How well do first-principles methods describe inverse perovskite Er3InN?

Lattice constant a: calculated: GGA-PBEsol 4.758 Å | lab: 4.736 Å (experimental value quoted from earlier work); 4.737 Å (diffraction)
Volume: calculated: HSE06 21.48 Å³/atom; GGA-PBEsol 21.54 Å³/atom; GGA-PBE 21.55 Å³/atom; rMS-RPBEl 22.28 Å³/atom; MACE-MPA-0 (machine-learned potential) 21.74 Å³/atom; r²SCAN 21.18 Å³/atom | lab: 21.25 Å³/atom (diffraction)